Computed values

When unstrained NbS (P-6m2) is measured, the volume is 15.55 Å³/atom (diffraction).
Task: estimate the MS-B86bl result for NbS (niobium(II) sulfide) (space group P6̄m2, hexagonal) (ε_biax = -1% in the (101̄0) plane).
Answer: average volume per atom 15 Å^3/atom

Q: What does r2SCAN meta-GGA give for Ta₃N (space group P6̄m2, hexagonal)?
A: The near-Fermi-level density of states (DOS, window half-width ≈ 0.2 eV) is 0.737 states/eV per atom and the Fermi-surface average of vF is 3.816 10⁵ m/s.

Q: What does B3LYP+SOC give for Li₂HgSiS₂Se₂ (space group C2, monoclinic)?
A: The computed direct gap Eg,dir is 2.701 eV.

Task: estimate the SevenNet-0 (machine-learned potential) result for EuAgSeF (space group P4/nmm, tetragonal).
Answer: ΔHf -2.0 eV per atom

Q: What does PET-MAD-S 1.6 (machine-learned potential) give for Ba₂Zn₄Bi₃P (space group C222, orthorhombic) (remark: doubtful: it relaxed to a cell whose proportions differ from the given one's by over 8%; without LO-TO splitting)?
A: The highest optical phonon frequency at Γ is 212 cm⁻¹.

Task: estimate the rVV10 result for TaWSe₃Te (space group P3m1, trigonal).
Answer: average volume per atom 23 Å^3/atom

Task: estimate the vdW-DF-cx result for Mg3Cd2Se5 (space group I-4m2).
Answer: ΔHf -1.0 eV per atom

Q: What does DFT (PBEsol) give for Ta₂CN (space group P3̄m1, trigonal)?
A: The ΔHf is -0.7 eV per atom.

Q: What does HISS give for Zn3SnS4 (space group P4/mmm) (remark: without LO-TO splitting)?
A: The highest optical phonon frequency at Γ is 314 cm⁻¹.

Q: What does MACE-MPA-0 (machine-learned potential) give for CuBiO₂ (space group C2/m, monoclinic)?
A: The ΔHf is -1.0 eV per atom.

Q: What does PET-OMat-S (machine-learned potential) give for Mg2Cd2SeTe3 (space group Amm2)?
A: The frequency of the lowest Γ-point optical mode (negative values denote imaginary frequencies) is 29.31 cm⁻¹, the mean phonon thermal conductivity κph at a temperature of 300 K is 4.528 W/(m·K) and the average lattice thermal conductivity of the isotopically pure crystal at 300 K is 4.641 W/(m·K).

Q: What does r2SCAN meta-GGA give for MgBi₂HfO₆ (space group R3, rhombohedral) (remark: without LO-TO splitting)?
A: The highest optical phonon frequency at Γ is 696 cm⁻¹.

Task: estimate the DFT (PBEsol) result for MoAg2 (space group R-3m).
Answer: bulk modulus B0 167 GPa

Task: estimate the SevenNet-l3i5 (machine-learned potential) result for HfAuCd₂ (space group F4̄3m, cubic).
Answer: bulk modulus B0 111 GPa

Task: estimate the DFT (PBEsol) result for Cd2HgSeTe2 (space group Cm).
Answer: frequency of the lowest Γ-point optical mode (negative values denote imaginary frequencies) 26.82 cm⁻¹, mean phonon thermal conductivity κph at a temperature of 300 K 1.845 W/(m·K) and average lattice thermal conductivity of the isotopically pure crystal at 300 K 1.853 W/(m·K)

Q: What does DFT (PBEsol) give for Li2TlAsS4 (space group I-42m)?
A: The average volume per atom is 22 Å^3/atom.

Q: What does r²SCAN+D3(BJ) give for NbOI₃ (niobium(V) oxytriiodide) (space group C2/m, monoclinic)?
A: The average distance from Nb to its 2 nearest neighbors is 1.934 Å.

Q: What does SevenNet-0 (machine-learned potential) give for Ag3In2GaTe6 (space group C2) (remark: without LO-TO splitting)?
A: The highest optical phonon frequency at Γ is 175 cm⁻¹.

Q: What does r²SCAN+D3(BJ) give for CsLi₂BiBr₆ (space group R3̄, rhombohedral)?
A: The average volume per atom is 36 Å^3/atom.

Task: estimate the r2SCAN meta-GGA result for Mg₂SiTe₄ (space group I4̄2m, tetragonal) (remark: without LO-TO splitting).
Answer: highest optical phonon frequency at Γ 365 cm⁻¹

Task: estimate the r2SCAN meta-GGA result for Ba₂Nb₂O₇ (space group C2/m, monoclinic) (at 4 GPa).
Answer: average volume per atom 17 Å^3/atom

Q: What does r2SCAN meta-GGA give for full-Heusler MnRh₂Sn?
A: The computed bandgap is 0.0 eV.

Q: What does MACE-MPA-0 (machine-learned potential) give for Mn₃GaN (manganese gallium nitride) (space group Pm3̄m, cubic)?
A: The frequency of the lowest Γ-point optical mode (negative values denote imaginary frequencies) is 119.7 cm⁻¹.

Task: estimate the HSE06 hybrid DFT result for MgMnPt₄Au₂N₂ (space group I4/mmm, tetragonal) (remark: not the ground state).
Answer: near-Fermi-level density of states (DOS, window half-width ≈ 0.2 eV) 0.231 states/eV per atom, spin polarization P close to the Fermi level -2.77 % and maximum local spin moment 3.584 μ_B

Q: What does BEEF-vdW give for CaPdAu₄ (space group Amm2, orthorhombic)?
A: The average volume per atom is 21 Å^3/atom.

Q: What does r2SCAN meta-GGA give for BaSeWO6 (space group P3)?
A: The computed bandgap is 3.7 eV.

Task: estimate the DFT (PBEsol) result for Mn₃Mo (space group Immm, orthorhombic) (remark: without LO-TO splitting).
Answer: highest optical phonon frequency at Γ 296 cm⁻¹

Q: What does MN12-L give for RbBeSb (space group P6̄m2, hexagonal)?
A: The effective mass of electrons is 0.28 mₑ.

Task: estimate the MACE-MPA-0 (machine-learned potential) result for β-NaFeO2-type zinc germanium dinitride (ε_biax = +1.5% in the (001) plane).
Answer: strain energy 6.280 meV per atom and mean in-plane stress σ∥ (positive = tensile) 5.503 GPa

Q: What does M11-L give for ordered CdS₀.₅Se₀.₅ (space group P3m1, trigonal)?
A: The computed bandgap is 1.4 eV.

Task: estimate the TM result for HfPdZn₂ (space group F4̄3m, cubic).
Answer: near-Fermi-level density of states (DOS, window half-width ≈ 0.2 eV) 0.391 states/eV per atom and Fermi-surface average of vF 4.750 10⁵ m/s

Task: estimate the AM05 result for Ba₂AuSb (space group P4/mmm, tetragonal).
Answer: average volume per atom 34 Å^3/atom